First-principles data

* Co<sub>2</sub>BC<sub>3</sub> (Fmmm): HSE12s (remark: doubtful: it relaxed to a cell whose proportions differ from the given one's by over 8%) calculated band gap 0.00 eV
* ordered Cs<sub>2</sub>RbSb<sub>0.5</sub>P<sub>0.5</sub> (P-6m2), using the Cs<sub>4</sub>K<sub>2</sub>SbP cell parameters: r²SCAN elastic constant C33 21.72 GPa, elastic constant C44 4.71 GPa, Poisson's ratio (Hill average) 0.319, longitudinal speed of sound in a polycrystal 2.362 km/s, transverse speed of sound in a polycrystal 1.217 km/s, elastic Debye temperature 112.7 K
* SnSc<sub>5</sub>ZrIn (Amm2): LDA (remark: doubtful: it includes the strain energy of another functional's geometry) energy of formation -0.39 eV per atom
* CaAg<sub>2</sub>Cl<sub>4</sub> (C2/m), using the Ag<sub>2</sub>CaBr<sub>4</sub> cell parameters: r²SCAN elastic Debye temperature 144.4 K
* Zn<sub>3</sub>Au<sub>5</sub> (P4/mmm), biaxially strained by +0.5% in the (001) plane: HSE06 volume 16.4 Å³ per atom
* SnCuSb<sub>2</sub> (I-42d), biaxially strained by +0.75% in the (001) plane: r²SCAN lattice constant a 6.240 Å, lattice constant c 12.19 Å, density 5.960 g/cm³, mean distance to the nearest neighbour 2.610 Å, shortest distance from Sb to its first shell of neighbours 2.530 Å, longest distance from Sb to its first shell of neighbours 2.530 Å
* NiPd<sub>5</sub>Ge<sub>4</sub> (Pm): PBEsol volume 15.2 Å³ per atom
* C<sub>34</sub>H<sub>44</sub> (P-1): HSE06+D3 lattice constant a 5.340 Å, lattice constant b 8.490 Å, lattice constant c 14.92 Å, density 1.170 g/cm³, mean distance to the nearest neighbour 1.128 Å, shortest distance from H to its first shell of neighbours 1.080 Å [expt.: a = 5.392, b = 8.66, c = 15.19 Å (single crystal, 223.2 K, single-crystal X-ray diffraction, on the paper's own axes)]
* VTi<sub>2</sub>Se<sub>6</sub> (C2/m): rev-vdW-DF2 net moment 0.07 μB per atom
* PdMoSe<sub>4</sub> (P2<sub>1</sub>/c): PBEsol elastic Debye temperature 338.5 K
* GaNi<sub>2</sub>Co (P4/mmm), biaxially strained by -3% in the (001) plane, cell otherwise fixed: PBEsol density of states within about 0.2 eV of the Fermi level 1.052 states/eV per atom, mean Fermi velocity 2.238 10⁵ m/s, spin polarisation near the Fermi level -48.68 %, largest spin moment on one atom 1.066 μB, energy relative to the unstrained cell 29.30 meV/atom, mean in-plane stress, positive in tension -15.53 GPa
* BiCs<sub>3</sub>As<sub>6</sub>Se<sub>12</sub> (P-3): r2SCAN+rVV10 mean electron mass 0.39 electron masses